| crystal | symmetry | theory | computed band gap [eV] | experiment |
|---|---|---|---|---|
| LiPbLaCl6 | P3 | DD-RSH-CAM with spin-orbit coupling | 5.15 | - |
| KAg₂VS₄ | No. 121 | HSE06 with spin-orbit coupling | 0.63 | - |
| ZnSiP₂ (zinc silicon diphosphide) | No. 115 | DFT-HSE06 | 1.46 | ZnSiP2 (chalcopyrite, I-42d): band gap 2.05 eV (single crystal, 298 K, approximate value) |
| rhombohedral pyrochlore La₃Zn₂Sb₃O₁₄ | - | DD-r2SCANH with spin-orbit coupling | 5.07 | - |
| RhCuH₂ | No. 123 | DFT-r2SCAN | 0.00 | - |
| Li₂HgBeF₆ | No. 5 | DFT-HSE06 | 5.39 | - |
| RbMoO₂N | No. 8 | DFT-r2SCAN | 1.07 | - |
| Ag2HgSI2 | Cmc21 | r2SCAN+rVV10 | 1.72 | - |
| CaGa₇ | No. 225 | DFT-PBEsol | 0.00 | - |
| 3R-YCuO₂ | - | DFT-r2SCAN | 2.92 | YCuO2 (phase not stated): optical gap 3.5 eV |
| Ir₅Zn₂GeB₂ | No. 26 | DFT-r2SCAN | 0.00 | - |
| P₂S | No. 63 | HSE06+D3 | 0.85 | - |
| CsPd₄PTe₂ | No. 123 | DFT-r2SCAN | 0.00 | - |
| Ge2SeS | Pmc21 | DFT-HSE06 | 1.59 | Ge2SeS (alloy, Pnma): band gap 1.38 eV (polarised absorption and photoreflectance) |
| HgBeF₄ | No. 88 | DFT-HSE06 | 4.74 | - |
| CsAu₃Te₂ | No. 164 | DFT-HSE06 | 2.47 | - |
| Y₂C₂S | No. 12 | DFT-r2SCAN | 0.00 | - |
| ordered K₀.₂₅Na₀.₇₅S | No. 164 | DFT-r2SCAN | 1.53 | - |
| Ca₃Al₂As₄ | No. 58 | r2SCAN+rVV10 | 1.14 | - |
| CsNb₂HO₅ | No. 76 | DFT-r2SCAN | 3.07 | - |
| Cs₂HfCl₆ (caesium hafnium chloride) | No. 164 | DFT-r2SCAN | 4.67 | Cs2HfCl6 (Fm-3m): optical gap 5.6 eV (powder, photoluminescence excitation maximum of the intrinsic 375 nm emission) |
| CaCdGe | No. 189 | DFT-r2SCAN | 0.00 | - |
| CaSnN₂ | No. 166 | DD-RSH-CAM with spin-orbit coupling | 2.96 | band gap 2.3 eV (UV-vis diffuse reflectance) |
| matlockite-type barium fluoride iodide | No. 129 | DFT-HSE06 | 5.06 | - |
| ZnSeO₄ (zinc selenate) | No. 63 | DFT-HSE06 | 4.24 | - |
| HgInGaSe2 | Pmn21 | DFT-HSE06 | 1.45 | - |
| GaPBr | No. 164 | HSE06 with spin-orbit coupling | 1.42 | - |
| NaBCl₄ | No. 121 | DFT-HSE06 | 6.75 | - |
| chernovite-(Y) (yttrium orthoarsenate) | - | DFT-HSE06 | 6.19 | - |
| SrPt₂Zn₂ | No. 139 | DFT-r2SCAN | 0.00 | - |
| SnBr2 | Pnma | DFT-HSE06 | 3.40 | band gap 3.4 eV |
| KLi₂TaS₄ | No. 121 | DFT-HSE06 | 3.49 | - |